Calculations on Pb2NH (P-3m1) with vdW-DF2 yield a computed E_gap of 0.00 eV. With optPBE-vdW, we obtain for ZrV2O4 (Imma) (remark: doubtful: it includes the strain energy of another functional's geometry) a ΔEf of -2.66 eV/atom. Calculations on Li2HgSiS3Te (Cm) with r2SCAN+D3(BJ)-ATM yield a cell volume per atom of 22.4 Å^3/atom. With PET-OMat-S (machine-learned potential), we obtain for GaAl2N3 (P3m1) (biaxial ε∥ = +1%, (0001) plane) a cell volume per atom of 11.2 Å^3/atom. With HISS, we obtain for RuCo3Al4 (P4/mmm) (remark: without LO-TO splitting) a highest optical phonon frequency at Γ of 470 cm⁻¹. Calculations on rock-salt RbH with PET-OMAD-S (machine-learned potential) yield a Voigt–Reuss–Hill shear modulus of 9.05 GPa, a VRH Young's modulus of 22.69 GPa, a c11 of 30.85 GPa, a c12 of 7.51 GPa, a c44 of 7.63 GPa and an ω_max(Γ) of the simulation cell of 697.1 cm⁻¹. Calculations on RhIr2Al4 (R-3m) with SevenNet-l3i5 (machine-learned potential) yield a ΔEf of -0.95 eV/atom. Calculations on WIr2Cu (I4/mmm) with HSEsol yield a DOS within ~0.2 eV of EF of 0.326 states/eV per atom and an average electron speed at the Fermi level of 7.586 10⁵ m/s. Calculations on CdGa4P4S (R3m) with PBEsol yield a min. optical phonon freq. at Γ (imag. as negative) of 42.69 cm⁻¹, a direction-averaged optical dielectric constant of 9.841 and a direction-averaged n(0) of 3.137. With r²SCAN, we obtain for CaPb4Se3S2 (Cm) a ΔEf of -1.01 eV/atom. Calculations on CaIn2Ga2 (P-3m1) with PBEsol yield a ΔEf of -0.22 eV/atom. With r²SCAN, we obtain for HgZnCdSe3 (Cc) (+1% uniaxial strain parallel to [010]) (remark: without LO-TO splitting) a highest optical phonon frequency at Γ of 205 cm⁻¹. With r²SCAN, we obtain for CuIn3Sb2Te2 (P-4m2) (-1% uniaxial strain along [100]) (remark: without LO-TO splitting) a highest optical phonon frequency at Γ of 186 cm⁻¹. Calculations on Mg3Pd6AgAu2 (C2/m) with PET-OMAD-S (machine-learned potential) yield a B0 of 136 GPa. With GLLB-SC, we obtain for Hf2PtS6 (P-3m1) a computed E_gap of 1.73 eV. Calculations on MoAgNi2 (I-4m2) with AM05 yield a ΔEf of 0.32 eV/atom. With MACE-MPA-0 (machine-learned potential), we obtain for HfPtSi (Imm2) a B0 of 191 GPa. With HSE06, we obtain for CaMg2NP (P4/mmm) a ΔEf of -0.87 eV/atom. With PET-OMat-S (machine-learned potential), we obtain for MoRu2Ni2 (I4mm) a Voigt–Reuss–Hill shear modulus of 94.09 GPa, a VRH Young's modulus of 249.1 GPa, a c11 of 353.3 GPa, a c12 of 147.9 GPa, a c13 of 205.8 GPa and a c33 of 295.9 GPa. With PBEsol, we obtain for Mg2AgInS4 (Cm) an elastic Debye temperature θD of 247.9 K. Calculations on D019 Ti3In with r²SCAN yield a ΔEf of -0.19 eV/atom. With r2SCAN+D4, we obtain for Cs5AuSOSe (P4mm) an ω_max(Γ) of the simulation cell of 564.6 cm⁻¹. Calculations on Sr2Ca2Cd2P2BiSb (Cm) with optB88-vdW yield an average electron effective mass of 0.10 m₀. With r2SCAN+rVV10, we obtain for CdHg2MgS4 (Cm) (remark: doubtful: it includes the strain energy of another functional's geometry) a ΔEf of -0.75 eV/atom. Calculations on BaZnGa (P6_3/mmc) with HSEsol (remark: without LO-TO splitting) yield a highest optical phonon frequency at Γ of 183 cm⁻¹. Calculations on ScSbNi2O6 (R3) (under biaxial strain of -1.5% in the (11-20) plane, other dimensions fixed) with PBEsol (remark: not the ground state; without LO-TO splitting) yield a highest optical phonon frequency at Γ of 689 cm⁻¹. As measured, unstrained ScSbNi2O6 (R3) has a highest zone-centre phonon of 723 cm⁻¹ (polycrystal, unpolarised Raman). With PET-OMat-S (machine-learned potential), we obtain for Sn2GePb5 (P3m1) a ΔEf of 0.23 eV/atom. With HSE06, we obtain for zinc-blende HgSe (F-43m) a cell volume per atom of 29.6 Å^3/atom. When it is measured, the volume is 27.98 Å³/atom (diffraction). With AM05, we obtain for LaAuSi2 (R-3m) a DOS within ~0.2 eV of EF of 0.203 states/eV per atom and an average electron speed at the Fermi level of 4.951 10⁵ m/s. Calculations on Rh2O3(II)-type Al2O3 with DD-r2SCANH yield a computed E_gap of 9.46 eV. Experiment gives Al2O3 (phase not stated) a band gap of 8.8 eV (approximate). Calculations on MgIr2In (P4/mmm) with PET-OMat-S (machine-learned potential) yield a B0 of 167 GPa. Calculations on CaScLi2Ga2 (P-3m1) (biaxial ε∥ = +1.5%, (0001) plane) with PET-OMat-S (machine-learned potential) yield a cell volume per atom of 21.5 Å^3/atom.